We ran r2SCAN meta-GGA on RuPt2CuAl2 [P-4m2] and found that its unit cell dimension a is 4.070 angstrom and its c-axis length is 6.013 angstrom.
We ran HSE06 hybrid DFT on SrNiF4 [Cmc21, no. 36] (remark: not the ground state) and found that its unit cell dimension a is 3.997 angstrom, its b-axis length is 14.59 angstrom, its c-axis length is 5.632 angstrom, its mass per unit volume is 4.497 g cm⁻³, its mean nearest-neighbour (NN) spacing is 2.071 angstrom and its smallest interatomic separation is 1.976 angstrom. In the lab, SrNiF4 (Cmc21) shows a = 3.935, b = 14.435, c = 5.653 Å (X-ray diffraction, on the paper's own axes).
When a Cd substitutional on Al (site 1 of 2) in ordered In0.75Al0.25As [Pm, no. 6] (1 of 4 replaced) is calculated with r2SCAN meta-GGA, the unit cell dimension a is 8.528 angstrom, the b-axis length is 4.281 angstrom, the c-axis length is 11.96 angstrom, the ⟨d⟩ from the doped site to its 4 NNs is 2.640 angstrom and the ΔV_atom/V_atom is 1.154 %.
We ran r2SCAN meta-GGA on HfCrP [P-62m, no. 189] and found that its unit cell dimension a is 6.602 angstrom, its c-axis length is 3.367 angstrom, its mass per unit volume is 10.25 g cm⁻³, its mean nearest-neighbour (NN) spacing is 2.481 angstrom and its mean bond length at the P site for 6-fold coordination is 2.501 angstrom.
We ran r2SCAN meta-GGA on a W substitutional on Bi in Sc2BiS [R-3m, no. 166] (1 of 7 replaced) and found that its unit cell dimension a is 3.748 angstrom, its c-axis length is 21.07 angstrom and its ΔV_atom/V_atom is -2.670 %.
When a Pt substitutional on B (site 2 of 4) in beta-B3Si (1 of 24 replaced) is calculated with r2SCAN meta-GGA, the unit cell dimension a is 8.440 angstrom, the b-axis length is 12.87 angstrom, the c-axis length is 6.229 angstrom, the ⟨d⟩ from the doped site to its 6 NNs is 2.149 angstrom and the ΔV_atom/V_atom is 3.813 %.
When a P substitutional on As (6-fold site) in BaAs2O6 [C2/c, no. 15] (1 of 8 replaced) is calculated with r2SCAN meta-GGA, the unit cell dimension a is 7.331 angstrom, the b-axis length is 17.73 angstrom, the c-axis length is 4.925 angstrom, the ⟨d⟩ from the doped site to its 6 NNs is 1.731 angstrom and the ΔV_atom/V_atom is -1.665 %.
We ran r2SCAN meta-GGA on an As substitutional on Ge (site 2 of 7) in SnGe11 [R3, no. 146] (1 of 44 replaced) and found that its unit cell dimension a is 7.030 angstrom, its c-axis length is 20.09 angstrom, its ⟨d⟩ from the doped site to its 4 NNs is 2.534 angstrom and its ΔV_atom/V_atom is 0.511 %.
When Mg2LaPd [Cmcm, no. 63] is calculated with r2SCAN meta-GGA, the unit cell dimension a is 4.356 angstrom, the b-axis length is 10.48 angstrom, the c-axis length is 8.338 angstrom, the mass per unit volume is 5.131 g cm⁻³, the mean nearest-neighbour (NN) spacing is 2.848 angstrom and the smallest interatomic separation is 2.812 angstrom.
When Sc3BiS6 [P21/m, no. 11] is calculated with HSE06 hybrid DFT, the unit cell dimension a is 10.71 angstrom, the b-axis length is 3.808 angstrom, the c-axis length is 10.86 angstrom, the mass per unit volume is 4.269 g cm⁻³, the mean nearest-neighbour (NN) spacing is 2.598 angstrom and the lattice angle β of the conventional cell is 109.6 deg.
When Se substituting for Te (next to 3 Ag and 3 Sb) in Ag4GeSb3Te8 [R-3m] (1 in 16) is calculated with r2SCAN meta-GGA, the unit cell dimension a is 8.545 angstrom, the c-axis length is 20.72 angstrom, the ⟨d⟩ from the doped site to its 6 NNs is 2.930 angstrom and the ΔV_atom/V_atom is -0.986 %.
When a Sn substitutional on Zn in Ca5Zn2Al [Fmmm, no. 69] (1 of 8 replaced) is calculated with r2SCAN meta-GGA, the unit cell dimension a is 11.19 angstrom, the b-axis length is 11.29 angstrom, the c-axis length is 15.24 angstrom, the ⟨dNN⟩ at the dopant site is 2.699 angstrom and the ΔV_atom/V_atom is 0.872 %.
When FeCo14Ge [P4/mmm] is calculated with DFT (PBEsol), the unit cell dimension a is 4.916 angstrom and the c-axis length is 7.001 angstrom.
We ran r2SCAN+D3(BJ) on a Br substitutional on S in ordered CuS0.5Te0.5 [P4mm, no. 99] (x_Br = 25%) and found that its unit cell dimension a is 3.751 angstrom, its c-axis length is 5.691 angstrom, its ⟨d⟩ from the doped site to its 4 NNs is 2.526 angstrom and its ΔV_atom/V_atom is 4.893 %.
When C substituting for Ge (site 1 of 3) in Ge3Si [Pmma] (1 in 24) is calculated with r2SCAN meta-GGA, the unit cell dimension a is 3.917 angstrom, the b-axis length is 3.926 angstrom, the c-axis length is 11.06 angstrom, the ⟨d⟩ from the doped site to its 4 NNs is 2.100 angstrom and the ΔV_atom/V_atom is -3.586 %.
We ran r2SCAN meta-GGA on Au substituting for Hg in Li2HgSnTe4 [I-42m] (1 in 4) and found that its unit cell dimension a is 6.341 angstrom, its c-axis length is 12.97 angstrom, its ⟨d⟩ from the doped site to its 4 NNs is 2.747 angstrom and its ΔV_atom/V_atom is -1.113 %.
When B substituting for C in SnC2O4 [C2/c] (1 in 12) is calculated with r2SCAN+rVV10, the unit cell dimension a is 10.18 angstrom, the b-axis length is 5.426 angstrom, the c-axis length is 8.014 angstrom, the ⟨d⟩ from the doped site to its 2 NNs is 1.337 angstrom and the ΔV_atom/V_atom is -1.528 %.
We ran r2SCAN meta-GGA on Li substituting for Ag in Ag4In [I4/m] (3.12% Li) and found that its unit cell dimension a is 6.538 angstrom, its c-axis length is 4.226 angstrom, its ⟨d⟩ from the doped site to its 12 NNs is 2.926 angstrom and its ΔV_atom/V_atom is -0.410 %.
We ran r2SCAN meta-GGA on Hf3Ti2C2N3 [R-3m] and found that its unit cell dimension a is 3.162 angstrom and its c-axis length is 38.56 angstrom.
We ran r2SCAN meta-GGA on Sc2FeC2 [C2/m, no. 12] and found that its unit cell dimension a is 10.26 angstrom, its b-axis length is 4.676 angstrom, its c-axis length is 6.294 angstrom, its mass per unit volume is 4.257 g cm⁻³, its mean nearest-neighbour (NN) spacing is 2.017 angstrom and its lattice angle β of the conventional cell is 118.7 deg.
When Ti3W [Cmcm] is calculated with r2SCAN meta-GGA, the unit cell dimension a is 6.637 angstrom, the b-axis length is 8.995 angstrom, the c-axis length is 4.429 angstrom, the mass per unit volume is 8.227 g cm⁻³, the mean nearest-neighbour (NN) spacing is 2.706 angstrom and the smallest interatomic separation is 2.684 angstrom.
When L10 AuCu [P4/mmm, no. 123] is calculated with r2SCAN meta-GGA, the unit cell dimension a is 2.870 angstrom and the c-axis length is 3.527 angstrom. As measured, it has a = 2.8, c = 3.67 Å (X-ray diffraction).
We ran DFT (PBEsol) on C substituting for N in Ba8AuN2 [P-1] (1 in 6) and found that its unit cell dimension a is 7.294 angstrom, its b-axis length is 9.228 angstrom, its c-axis length is 9.257 angstrom, its ⟨d⟩ from the doped site to its 4 NNs is 2.531 angstrom and its ΔV_atom/V_atom is -0.124 %.
When a Se substitutional on I in Sr2H2BrI [P4mm, no. 99] (1 of 8 replaced) is calculated with r2SCAN meta-GGA, the unit cell dimension a is 4.254 angstrom, the c-axis length is 8.012 angstrom, the ⟨d⟩ from the doped site to its 18 NNs is 3.772 angstrom and the ΔV_atom/V_atom is -0.659 %.